Simulation summary

cubic YVO3 (Pm-3m, no. 221) was studied in PBEsol (remark: doubtful), where its magnetic moment equals 0.09 μB per atom.
Within PBE, rhombohedral FeAg (R-3m, no. 166) (+1.6% biaxial strain in the (10-10) plane) is found to have a magnetic moment of 1.42 μB per atom.
CsCl-type RhMn was studied in PBE (remark: not the ground state), where its magnetic moment equals 0.00 μB per atom.
Within rev-vdW-DF2+U, tetragonal EuAl4 (I4/mmm, no. 139) is found to have a magnetic moment of 1.41 μB per atom. In the lab, it shows a saturation moment per atom of 1.36 μB (tetragonal BaAl4-type, single crystal, in a saturating field, 2 K, magnetisation versus field).
Within r2SCAN, orthorhombic CdMnTa2O7 (Ima2, no. 46) is found to have a magnetic moment of 0.00 μB per atom.
Within PBE+U, tetragonal GdCo4B4 (P42/nmc, no. 137) is found to have a magnetic moment of 0.80 μB per atom.
orthorhombic EuMoBC (Pnma, no. 62) was studied in PBE+U, where its magnetic moment equals 1.74 μB per atom.
tetragonal WFeCo3Cu3 (P-4m2, no. 115) was studied in PBEsol, where its magnetic moment equals 0.52 μB per atom.
Within PBEsol+U, rhombohedral ZnFeC2O6 (R-3, no. 148) is found to have a magnetic moment of 0.40 μB per atom.
cubic Ba2TiRuO6 (Fm-3m, no. 225) was studied in r2SCAN, where its magnetic moment equals 0.20 μB per atom.
Within TPSS, FePt2Ni (P4/mmm) (+2.25% shear strain between [100] and [001]) is found to have a magnetic moment of 1.23 μB per atom.
Within PBE, V2WMoTe8 (P3m1) (-1% biaxial strain in the (0001) plane) is found to have a magnetic moment of 0.16 μB per atom.
SnReSe4 (P3m1) (at 1 GPa) was studied in LDA, where its magnetic moment equals 0.12 μB per atom.
tetragonal RuNi6Al (P4/mmm, no. 123) was studied in LAK, where its magnetic moment equals 0.76 μB per atom.
Within PBE, tetragonal CoNi2Fe2 (I4/mmm, no. 139) (on the lattice of CoNi2Al2) is found to have a magnetic moment of 1.72 μB per atom.
rhombohedral Co2AgCu2 (R-3m, no. 166) was studied in PW91, where its magnetic moment equals 0.68 μB per atom.
Heusler Ni2MnIn was studied in r2SCAN, where its magnetic moment equals 1.22 μB per atom. In experiments on Ni2MnIn (Fm-3m), the saturation moment per atom is 1.11 μB (L2_1).
Within PBE, hexagonal NiCu (P-6m2, no. 187) is found to have a magnetic moment of 0.10 μB per atom.
Within PW91, tetragonal CdMnBi2 (P4/nmm, no. 129) (remark: not the ground state) is found to have a magnetic moment of 0.85 μB per atom.
Within WC, rhombohedral NiBr2 (R-3m, no. 166) is found to have a magnetic moment of 0.67 μB per atom.
cubic BaFeO3 (Pm-3m) was studied in BLYP, where its magnetic moment equals 0.70 μB per atom. Experimentally, it has a saturation moment per atom of 0.7 μB (cubic perovskite, powder, in a saturating field, magnetisation).
Within PBEsol, orthorhombic HFeSe2 (Pnnm, no. 58) (+4.5% biaxial strain in the (100) plane, other dimensions held) is found to have a magnetic moment of 0.27 μB per atom.
Within PBE, monoclinic CoFe (C2/m, no. 12) is found to have a magnetic moment of 2.16 μB per atom. Experimentally, CoFe (Pm-3m) has a saturation moment per atom of 2.42 μB (ordered alloy).
Within PBEsol, Fe2PdNi (P3m1) (at 5 GPa) (remark: doubtful: a reported test of magnetic order or of stability may not show what is said of it) is found to have a magnetic moment of 1.55 μB per atom.
tetragonal Fe4Co3Ni (P4/mmm, no. 123) (+1% uniaxial strain along [110]) was studied in PBE, where its magnetic moment equals 2.16 μB per atom.
hexagonal CsVBr3 (P63/mmc, no. 194) was studied in PBEsol (remark: not the ground state), where its magnetic moment equals 0.60 μB per atom.
Within PBE+U, monoclinic Li3VF6 (P21/c, no. 14) is found to have a magnetic moment of 0.20 μB per atom.
Within r2SCAN, tetragonal perovskite SrRuO3 (I4/mcm, no. 140) is found to have a magnetic moment of 0.40 μB per atom. Experiment gives SrRuO3 (orthorhombic perovskite, Pnma) a saturation moment per atom of 0.28 μB.
tetragonal Cs2KMnF7 (P4/mbm, no. 127) was studied in r2SCAN, where its magnetic moment equals 0.27 μB per atom.
Within WC, tetragonal Sr2ZrVO6 (P4/mmm, no. 123) (+3% biaxial strain in the (001) plane) is found to have a magnetic moment of 0.10 μB per atom.
Within r2SCAN, rhombohedral BaFe2TiO6 (R3, no. 146) is found to have a magnetic moment of 0.00 μB per atom.
Within r2SCAN, NbCo2Pt (P4/mmm) (+2% uniaxial strain along [110]) is found to have a magnetic moment of 0.23 μB per atom.